DFT-PBEsol gives tetragonal Ge3 Si1 (space group P-4m2, #115) (-3% biaxial strain in the (001) plane) (remark: doubtful: the gap is so narrow that the bands may be crossed or inverted) a theoretical bandgap energy of 0.05 eV.
HSE06@PBE gives orthorhombic Br1 Cl5 Cs1 Ga2 Rb1 (space group Imm2, #44) a theoretical bandgap energy of 1.86 eV.
In experiments on Y2O3 (Ia-3), the band gap is 5.6 eV (approximate). DFT-PBEsol gives Y2O3 (space group R-3c) a theoretical bandgap energy of 4.40 eV.
Experiment gives ZnO (P63mc) a band gap of 3.44 eV. LDA (VWN) gives zincite (ZnO) a theoretical bandgap energy of 0.75 eV.
WC predicts that tetragonal Cs2 F4 Hg1 (space group I4/mmm, #139) (-3% biaxial strain in the (001) plane) has a theoretical bandgap energy of 1.58 eV.
GW (G0W0@PBE) predicts that trigonal Au3 Rb1 Se2 (space group P-3m1, #164) (+3.6% biaxial strain in the (0001) plane, other dimensions held) has a theoretical bandgap energy of 2.15 eV.
PBE+U gives VFeSb (space group F-43m) (on the lattice of NbFeSb) (remark: doubtful) a theoretical bandgap energy of 0.00 eV.
Experiment gives PbSe (Fm-3m) a band gap of 0.26 eV (rocksalt, direct). DFT-HSE06 gives clausthalite (PbSe) a theoretical bandgap energy of 0.65 eV.
rSCAN gives monoclinic C2 Rh6 Sc1 Te2 (space group Pm, #6) a theoretical bandgap energy of 0.00 eV.
As measured, unstrained Te1 Zn1 (F-43m) has a band gap of 2.26 eV (bulk). HSE06@PBE predicts that hexagonal Te1 Zn1 (space group P6<sub>4</sub>22, #181) (+2.25% biaxial strain in the (0001) plane) has a theoretical bandgap energy of 0.84 eV.
DFT-PBEsol predicts that tetragonal Co2 Ta1 Ti1 (space group P4/mmm, #123) (+3.6% shear strain between [001] and [110]) has a theoretical bandgap energy of 0.00 eV.
DFT-PBE predicts that IrPt2 (space group Immm) (+2% biaxial strain in the (001) plane) has a theoretical bandgap energy of 0.00 eV.
GLLB-SC predicts that trigonal C4 Si3 Sn1 (space group P3m1, #156) (+2% biaxial strain in the (0001) plane) has a theoretical bandgap energy of 2.31 eV.
WC gives tetragonal Ge1 O10 Zr4 (space group I4/mmm, #139) (at 12 GPa) a theoretical bandgap energy of 0.29 eV.
As measured, Mo1 S4 W1 (alloy, P63/mmc) has a band gap of 1.4 eV (photoluminescence at ambient conditions). GFN1-xTB (tight binding) gives trigonal Mo1 S4 W1 (space group P-3m1, #164) (remark: doubtful: it relaxed to a cell whose proportions differ from the given one's by over 8%) a theoretical bandgap energy of 0.71 eV.
GW (G0W0@LDA) predicts that cubic SrZrO<sub>3</sub> has a theoretical bandgap energy of 5.08 eV.
HSEsol predicts that trigonal Se1 Te3 Zn4 (space group P3m1, #156) has a theoretical bandgap energy of 1.40 eV.
HSE06@PBE predicts that Sn2S3Se (space group P3m1) has a theoretical bandgap energy of 1.24 eV.
Experimentally, unstrained SiC (4H, P63mc) has a band gap of 3.26 eV (300 K). DFT-HSE06 gives 4H-SiC (+3% uniaxial strain along [0001], other dimensions held) a theoretical bandgap energy of 3.00 eV.
GFN1-xTB (tight binding) gives B6N5As (space group P-6m2) (remark: doubtful: it relaxed to a cell whose proportions differ from the given one's by over 8%) a theoretical bandgap energy of 0.00 eV.
DFT-HSE06 predicts that tetragonal Hf2 O8 Sc1 Ta1 (space group I-4, #82) has a theoretical bandgap energy of 5.22 eV.
As measured, C (Fd-3m) has a band gap of 5.5 eV (diamond, 300 K). r2SCAN+D3(BJ) predicts that C (space group Fd-3m) has a theoretical bandgap energy of 4.34 eV.
HSE06@PBE gives Mg4SSe3 (space group Pm) a theoretical bandgap energy of 3.73 eV.
DFT-PBEsol predicts that Ta3NbCN3 (space group Cm) has a theoretical bandgap energy of 0.00 eV.
HSE03 predicts that rhombohedral Au2 Cd1 Cl6 Mn1 (space group R3, #146) has a theoretical bandgap energy of 2.70 eV.
HSEsol gives rhombohedral Mo1 Na2 O6 Ti1 (space group R3, #146) (-1.5% biaxial strain in the (0001) plane) a theoretical bandgap energy of 3.34 eV.
HSE06@PBE gives a sheet of LiBr (+1.6% biaxial strain in its plane) a theoretical bandgap energy of 6.36 eV.
DFT-HSE06 gives PbZrO3 (space group Amm2) a theoretical bandgap energy of 3.70 eV.
DFT-PBE predicts that rhombohedral Al8 B1 Ge5 (space group R-3m, #166) has a theoretical bandgap energy of 0.00 eV.
TPSS predicts that orthorhombic Fe1 Mn1 Ni1 Pt1 (space group Pmmm, #47) (-3% uniaxial strain along [100]) has a theoretical bandgap energy of 0.00 eV.
DFT-PBEsol predicts that orthorhombic Mg1 Se4 Zn3 (space group Pmm2, #25) has a theoretical bandgap energy of 1.31 eV.
Experimentally, unstrained Br2 Pb1 (Pnma) has an optical gap of 3.93 eV (8 K, two-photon excitation spectroscopy). rev-vdW-DF2 predicts that orthorhombic Br2 Pb1 (space group Cmce, #64) (-1% biaxial strain in the (001) plane) has a theoretical bandgap energy of 2.45 eV.